Mo₄SSe₅Te₂ [P3m1], P3m1-ordered, unlike-pair fraction 15% by DFT (PBEsol) (remark: doubtful: it includes the strain energy of another functional's geometry) => formation enthalpy -0.62 eV/atom
ThCr2Si2-type LuIr2Si2 [I4/mmm] by DFT (PBE) => electronic DOS in a window of about ±0.2 eV centered on the Fermi energy 0.332 states/eV per atom
Al₅P₃As₂ [R3m], uniaxially strained by +1% along [0001] by HSEsol => calculated band gap 1.85 eV
Mg₂SnSiN₄ [I4̄] by rev-vdW-DF2 => mean atomic volume 12.4 Å³/atom
CuPt-ordered InGaP2 [R3m], -2% biaxial strain in the (0001) plane by GFN1-xTB (tight binding) => mean atomic volume 23.5 Å³/atom
cubic LaNiO₃, at 2 GPa by DFT (PBE) => mean atomic volume 11.1 Å³/atom; vs measured: LaNiO3 (R-3c) at ambient pressure: volume 11.25 Å³/atom (diffraction)
cubic ReO3 [Pm-3m] by DFT (PBEsol) => lowest zone-centre optic mode frequency (negative when imaginary) 362.7 1/cm
BaCl2 [Pnma], -3.6% biaxial strain in the (001) plane, other dimensions held by GLLB-SC => calculated smallest valence-to-conduction band gap at the same k-point 8.130 eV
tin monosulfide (SnS) [Imm2], biaxially strained by +1.2% in the (010) plane by rev-vdW-DF2 => highest zone-center phonon frequency of the computed cell 99.66 1/cm, ΔE vs. the undeformed cell 2.385 meV/atom, mean in-plane stress σ_∥ (positive = tensile) 1.220 GPa
PbSiGe₂ [P3m1], uniaxially strained by -1.5% along [0001] by DFT (PBE) => mean atomic volume 27.1 Å³/atom
Hf₃ZrO₈ [I4̄2m] by rVV10+U => m_e* 0.92 m_0
CuIn [P-6m2] by DFT (PBE) => mean atomic volume 18.2 Å³/atom